Simulation summary

We ran DFT-PBEsol on Ca2NF (P-3m1) and found that its lattice constant a is 3.425 Å, its lattice constant c is 6.053 Å, its density is 3.055 g/cm³ and its mean distance to the nearest neighbour is 2.428 Å.
When Co2Ni2SiGe (P-6m2) (P = 4 GPa) is calculated with PET-OMat-S (machine-learned potential), the volume is 11.0 Å³/atom.
We ran DFT-PBEsol on GeSi2 (P-3m1) and found that its mean electron mass is 0.27 m_e.
We ran AM05 on Ge2SnS2Te (Imm2) and found that its energy of formation is -0.23 eV/atom.
We ran DFT-PBE on TaCuS2 (P63mc) (+3% (0001) biaxial strain) and found that its strain normal to the (0001) plane is -1.891 %.
We ran DFT-PBEsol on 10H-ZnS (-3% [1-100] uniaxial strain, lateral dimensions fixed) and found that its mean electron mass is 0.18 m_e. In experiments on unstrained ZnS (F-43m), the electron mass is 0.2 m_e (infrared cyclotron resonance in pulsed fields).
When MgSnTe2 (P4/mmm) is calculated with DFT-PBE, the lowest optical phonon at the zone centre (negative if imaginary) is 41.07 cm⁻¹.
When wurtzite GaAs is calculated with optB88-vdW (remark: doubtful), the shear modulus (Hill average) is 35.50 GPa, the Young's modulus (Hill average) is 88.24 GPa, the elastic constant C11 is 113.4 GPa, the elastic constant C12 is 40.52 GPa, the elastic constant C13 is 19.79 GPa and the elastic constant C33 is 128.0 GPa. In experiments on GaAs (F-43m), the shear modulus is 46.6 GPa and the Young's modulus is 116 GPa.
We ran DFT-PBE on Fe3Ir3AsP2 (Pm) and found that its volume is 13.3 Å³/atom.
When LaCrO3 (Pm-3m) is calculated with AM05 (remark: not the ground state), the volume is 11.4 Å³/atom. Experimentally, it has a volume of 11.86 Å³/atom (diffraction).
We ran DFT-PBEsol on LiFeS2 (C2/m) and found that its energy of formation is -0.80 eV/atom.
We ran LAK on PdPtSn8 (C222) and found that its density of states within about 0.2 eV of the Fermi level is 0.311 states/eV per atom.
We ran PET-MAD-S 1.6 (machine-learned potential) on Pb3Si3Sb8 (Pm) (remark: without LO-TO splitting) and found that its top optical phonon is 375 cm-1.
We ran HSE06@PBE on Al4TeSe2S (P3m1) (cell parameters taken from Ga4TeSe2S) and found that its calculated smallest direct gap is 1.986 eV.
We ran RPBE on TiPtSi (Pnma) and found that its calculated band gap is 0.00 eV.
When rhombohedral NaNbO3 (R3c) is calculated with DFT (LDA) (remark: doubtful), the hole mass (harmonic mean over directions) is 4.000 m_e.
We ran DFT-r2SCAN on Ti2TaNbAl12 (Pmmm) ([100] axis strained uniaxially by -2%) and found that its volume is 15.5 Å³/atom.
We ran DFT-PBE on Hf3TiO8 (P-4m2) and found that its energy of formation is -3.34 eV/atom.
When ordered Cd0.5Zn0.5Cl2 (C2/m) (-1.2% (100) biaxial strain) is calculated with PBE+D3(BJ), the volume is 22.8 Å³/atom.
When LiNi2SnF9 (Cccm) is calculated with PBE+U, the net moment is 0.00 μB/atom.
When TlLuTe2 (R-3m) is calculated with DFT-PBE, the volume is 34.2 Å³/atom.
We ran DFT-HSE06 on ordered Hf0.5Ti0.5Cl4 (P2) and found that its calculated smallest direct gap is 3.726 eV.
When YAlN2 (I41/amd) is calculated with RPBE (remark: doubtful: it includes the strain energy of another functional's geometry), the energy of formation is -1.01 eV/atom.
When ordered TiSi0.5Ge0.5 (Pmma) (under biaxial strain of +4.5% in the (100) plane, other dimensions fixed) is calculated with PET-MAD-S 1.6 (machine-learned potential) (remark: doubtful: it relaxed to a cell whose proportions differ from the given one's by over 8%), the energy relative to the unstrained cell is 33.82 meV/atom and the mean in-plane stress, positive in tension is 6.651 GPa.